First-principles data

As measured, Pb2NbO2(SeO3)2Cl (monoclinic) has a band gap of 3.67 eV. According to HSEsol, monoclinic Pb2NbO2(SeO3)2Cl (space group No. 4) has a calculated E_gap of 3.57 eV.
Experimentally, CoSb3 (Im-3) has a band gap of 0.23 eV (skutterudite). At the DFT (r2SCAN) level, CoSb3 (space group Im-3) shows a calculated E_gap of 0.44 eV.
Experiment gives Ba2YInTe5 (Cmc21) a band gap of 1.36 eV (powder, diffuse reflectance). According to r2SCANh, Ba2YInTe5 (space group Cmc21) (on the r2SCAN+rVV10 structure) has a calculated E_gap of 1.53 eV.
According to AM05, monoclinic CaSnSiO5 (space group No. 15) has a calculated E_gap of 3.50 eV.